DFT results

formula & symmetry & case & method & result & experiment \\
\hline
TaBO4 & I41/amd & - & r²SCAN & volume 8.8 Å³/atom & volume 8.82 Å³/atom (diffraction) \\
Ti3Pt2C2 & P63mc & - & r²SCAN & magnetic moment 0.00 μB/atom & - \\
Zn4TiGe2SiN8 & P2 & - & r²SCAN & volume 11.2 Å³/atom & - \\
MgAlTe2I & I-42d & (101) surface plane & r²SCAN+rVV10 & surface energy 0.47 J/m2 & - \\
AgHgF3 & R3c & - & r²SCAN & volume 14.6 Å³/atom & - \\
Mn15ReN16 & Im-3m & - & r²SCAN & largest atomic moment 3.39 μB; magnetisation 0.08 T; size of the spin polarisation at Fermi level 13 %; lead of parallel spins over the best other order -91 meV per magnetic atom & - \\
Na2Zr6C5 & P-3m1 & (0001) surface & r²SCAN+rVV10 & surface energy 0.38 J/m2 & - \\
RuZn3 & P63/mmc & (10-10) surface & RPBE & adsorption energy of H by RPBE -0.33 eV; adsorption energy of S by RPBE -0.85 eV; adsorption energy of H less that of S by RPBE 0.52 eV & - \\
Be4CdPo3Te2 & Imm2 & - & r²SCAN & formation energy -0.27 eV/atom & - \\
Sc5Pt2In4 & Pbam & (201) surface plane & r²SCAN & work function 3.55 eV & - \\
Mg3In4 & Cmmm & - & r²SCAN+rVV10 & shear modulus 21 GPa; Young's modulus 54 GPa & - \\
Ho2ScHfRe4Os4 & P3m1 & - & r²SCAN & shear modulus 63 GPa; Young's modulus 174 GPa & - \\